Within PBEsol, valentinite (antimony(III) oxide) is found to have a cell length a of 4.904 angstrom, a b lattice parameter of 12.26 angstrom, a unit-cell edge length c of 5.381 angstrom, a mass density of 5.984 g/cm3, a mean nearest-neighbor separation of 2.021 angstrom and a shortest interatomic distance of 2.010 angstrom. As measured, it has a = 4.912, b = 12.47, c = 5.415 Å (beta, orthorhombic valentinite, 300 K, powder neutron diffraction, on the paper's own axes) and a density of 5.79 g/cm³ (valentinite).

Within r²SCAN+rVV10, an isolated sheet of WMoTe$_4$ (Cm, No. 8) (2 layers) (remark: doubtful) is found to have an ionisation energy of 5.0 eV.

Within PBE, the (010) surface of VPtNi (Imm2) (9.1 Å film) is found to have a N(E) within ~0.2 eV of E$_F$ of 1.339 states/eV per atom.

The (010) surface of ZrTiN2 (Pmmn) (4.4 Å film) was studied in PBEsol, where its work function φ equals 2.7 eV.

Within r2SCAN, substitutional Ta on the Nb site ($\mathrm{Ta_{Nb}}$) in Zr$_2$NbC$_2$N (P$\bar{3}$m1, No. 164) (1 in 4) is found to have an energy of substitution of -0.1 eV.

Within LDA, In$_3$Ga$_3$Al$_2$N$_8$ (P3m1, No. 156) is found to have a calculated largest energy gap near the Fermi level of 0.463 eV and a calculated gap between the highest occupied and lowest unoccupied levels of 0.463 eV.

PbSn4SeTe4 (I4mm) was studied in PBE, where its lowest zone-centre optic mode frequency (negative when imaginary) equals -68.55 1/cm.

Within HSE06, a (110)-oriented KNaLi$_2$Te$_2$ surface (Pmma, No. 51) (9.3 Å film) is found to have an ionisation energy of 4.8 eV.